First-principles data

monoclinic Al$_{2}$GaIn$_{2}$N$_{8}$Y$_{3}$ in Cm was studied in DFT (PBEsol), where its computed band gap E$_{g}$ equals 1.26 eV. Within SCAN, trigonal Te in P3$_{1}$21 (remark: without LO-TO splitting) is found to have a highest-frequency Γ mode without LO–TO splitting of 131 cm⁻¹. Measurements on it find a highest zone-centre phonon of 140 cm⁻¹ (trigonal, 300 K, Raman scattering). Within r2SCAN meta-GGA, orthorhombic Ge$_{4}$HfSi$_{4}$Ti$_{2}$Zr in C222 ([010] axis strained by +1.5%, remaining dimensions unchanged) is found to have a computed band gap E$_{g}$ of 0.00 eV. orthorhombic Mo$_{2}$Ta in Fmmm ((001)-plane biaxial strain: +1.5%) was studied in DFT (PBE), where its density of states within about 0.2 eV of the Fermi energy equals 0.546 states/eV per atom, its strain energy per atom equals 7.931 meV/atom and its direction-averaged in-plane stress σ$_{ip}$ (positive for tension) equals 5.038 GPa. cubic FePd in Pm$\bar{3}$m (P = 7.5 GPa) was studied in DFT (PBE), where its net spin moment equals 1.69 μ_B/atom. In the lab, Fe0.5Pd0.5 (alloy, Fm-3m) at ambient pressure shows a saturation moment per atom of 1.604 μB. Within SevenNet-0 (machine-learned potential), tetragonal Cu$_{2}$PbSnTe$_{4}$ in I$\bar{4}$ (remark: without LO-TO splitting) is found to have a highest-frequency Γ mode without LO–TO splitting of 171 cm⁻¹. WSeTe in Cmc21 was studied in B3LYP, where its computed band gap E$_{g}$ equals 1.74 eV. Within DFT (PBEsol), monoclinic AlN$_{4}$Sc$_{2}$Y in P2/m is found to have a computed E$_{g}$^dir of 0.165 eV. Within DFT (PBEsol), L10 NiPt in P4/mmm is found to have a free-carrier plasma energy in the c direction of 6.802 eV, a direction-averaged ρλ of 4.779 10⁻¹⁶ Ω m², an in-plane ρλ product of 4.780 10⁻¹⁶ Ω m² and a c-axis resistivity–mean free path product of 4.777 10⁻¹⁶ Ω m². Within CHGNet 0.3.0 (machine-learned potential), CsCl-type AlRu ((001)-plane biaxial strain: +3%) is found to have a strain energy per atom of 15.68 meV/atom and a direction-averaged in-plane stress σ$_{ip}$ (positive for tension) of 6.327 GPa. Within MACE-MPA-0 (machine-learned potential), monoclinic ordered Ge$_{0.5}$Si$_{2.5}$N$_{4}$ in Pm ((001)-plane biaxial strain: -3%) is found to have an average volume per atom of 10.5 Å³/atom. Zn3SiTe in Pmmm was studied in DFT-LDA, where its calculated density equals 5.689 g/cm^3, its mean NN distance equals 2.470 Å, its cell parameter a equals 3.817 Å, its b equals 4.773 Å and its mean bond length between the Si site and its 6 nearest neighbours equals 2.412 Å. orthorhombic AuInO in Cmme (P = 6 GPa) was studied in DFT (PBEsol), where its density of states within about 0.2 eV of the Fermi energy equals 0.122 states/eV per atom. Within DFT-LDA, rhombohedral ordered Ga$_{1.5}$Al$_{0.5}$O$_{3}$ in R$\bar{3}$ is found to have a computed band gap E$_{g}$ of 2.88 eV. Experimentally, Ga1.5Al0.5O3 (alloy, monoclinic beta, C2/m) has a band gap of 5.15 eV (film, XPS energy loss onset). monoclinic Li$_{3}$NaNb$_{2}$O$_{12}$Ta$_{2}$ in Cm ((001)-plane biaxial strain: +3%) was studied in CHGNet 0.3.0+D3(BJ) (machine-learned potential), where its strain energy per atom equals 9.015 meV/atom and its direction-averaged in-plane stress σ$_{ip}$ (positive for tension) equals 3.008 GPa. monoclinic MnNiP$_{2}$S$_{6}$ in C2 was studied in DFT-LDA, where its average volume per atom equals 17.2 Å³/atom. tetragonal AgGaO$_{6}$Ti$_{2}$ in P4/mmm was studied in MACE-MPA-0 (machine-learned potential), where its heat of formation equals -1.97 eV per atom. Within PET-OMat-S (machine-learned potential), PdTe2 in Pa-3 is found to have a polycrystalline longitudinal sound velocity of 3.358 km s⁻¹, a transverse acoustic velocity v$_{T}$ in polycrystalline form of 1.532 km s⁻¹ and a θ$_{D}$ from the mean sound velocity of 176.0 K. As measured, PdTe2 (trigonal CdI2 type, P-3m1) has a Debye temperature of 202 K (single crystal, calorimetric, thermal relaxation calorimetry). Within DFT-LDA, trigonal As$_{3}$B$_{2}$In in P$\bar{3}$m1 (P = 4.5 GPa) is found to have a density of states within about 0.4 eV of the Fermi energy of 0.355 states/eV per atom. Within DFT (PBEsol), hexagonal Ga$_{2}$La in P6/mmm is found to have an average volume per atom of 23.3 Å³/atom. As measured, it has a volume of 23.71 Å³/atom (diffraction). PtNi2 in P-3m1 was studied in TPSS, where its density of states within about 0.2 eV of the Fermi energy equals 1.452 states/eV per atom, its average Fermi velocity equals 2.999 10⁵ m/s, its spin polarization near E$_{F}$ equals -75.04 % and its highest spin moment of any atom equals 0.763 μB. calcite-type CFeO$_{3}$ (+2% (11$\bar{2}$0) biaxial strain, out-of-plane dimension fixed) was studied in DFT (PBEsol), where its net spin moment equals 0.80 μ_B/atom. Within AM05, monoclinic GaN$_{6}$Sc$_{4}$Y in Cm (constrained to the YSc$_{4}$InN$_{6}$ lattice) is found to have a computed E$_{g}$^dir of 0.511 eV. Within GW (G0W0 from PBE), GeSi7 in P-4m2 (-3% biaxial strain in the (001) plane) is found to have a computed E$_{g}$^dir of 1.264 eV.